* MgPt2Ni (P4/mmm), FM ordering: HSE theoretical energy band gap 0.0 eV
* K4LiCuAsSb (Cm): GGA-PBEsol mean atomic volume 31 A^3/atom
* SiMnSe4 (C2/m), +1% (100) biaxial strain, out-of-plane dimension fixed: HSE12s theoretical energy band gap 0.0 eV
* Cu3As2O8 (P-1), -1.5% uniaxial strain along [100]: r²SCAN (remark: not the ground state) magnetic moment per atom 0.2 Bohr magnetons per atom
* C13H10N4Se5 (C2): HSE06+D3(BJ) (remark: doubtful) electron effective mass m* 2.74 mₑ
* TiAl3Cu12 (Fmm2), ε = +1% along [100], all other strain components zero: PET-OMAD-S (machine-learned potential) strain energy E_s 0.911 meV/atom, uniaxial stress (tension positive) 2.391 GPa
* NaNdTa2O6 (Fm-3m): MACE-MPA-0 (machine-learned potential) ΔE_f -2.8 eV atom⁻¹
* Ca3GeO (Imma): HSE03 theoretical energy band gap 0.5 eV; vs experiment: optical gap = 0.8 eV (from a Tauc plot for a direct gap, at room temperature, by diffuse reflectance, on a pressed powder)
* Zr2C (P-3m1): RPA@r2SCAN ΔE_f -0.7 eV atom⁻¹
* Sr2ZrBiO6 (P2_1/c): GGA-PBEsol ΔE_f -2.6 eV atom⁻¹
* Ca6Mg2CN (P4/mmm): HSE density of states N(E) averaged over approximately E_F ± 0.2 eV 0.660 states/eV per atom
* La4Al3InO12 (P-1): GGA-PBEsol (remark: doubtful) hole effective mass (harmonic mean over directions) 2.298 mₑ
* Ba4CuAgSi6 (Fmm2): SevenNet-0 (machine-learned potential) ΔE_f -0.5 eV atom⁻¹
* FePd4In5 (P4/mmm): SevenNet-l3i5 (machine-learned potential) shear modulus (VRH average) 10.56 GPa, E_VRH 30.72 GPa, C11 116.3 GPa, C12 114.8 GPa, C13 111.0 GPa, C33 115.3 GPa
* CaMnPH (P6_3mc): AM05 (remark: not the ground state) magnetic moment per atom 0.9 Bohr magnetons per atom
* BaSrMg2In6 (C222), (001) in-plane biaxial strain of -1.5%: GGA-PBEsol mean atomic volume 27 A^3/atom